Calculated properties

ordered Ba0.5Sr0.5O2 (space group #65) (-0.5% biaxial strain in the (100) plane) was studied in MACE-MPA-0 (machine-learned potential), where its volume equals 16.1 Å³ per atom.

Within r2SCAN, CuGeTe (space group #31) is found to have a volume of 21.2 Å³ per atom.

tetragonal scheelite BiVO4 (space group #88) (+2% uniaxial strain along [001]) was studied in LDA, where its volume equals 12.5 Å³ per atom. Experimentally, unstrained BiVO4 (Pbcn) has a volume of 13.46 Å³/atom (diffraction).

Hf2S3Te (space group Pm) was studied in optB88-vdW, where its volume equals 25.0 Å³ per atom.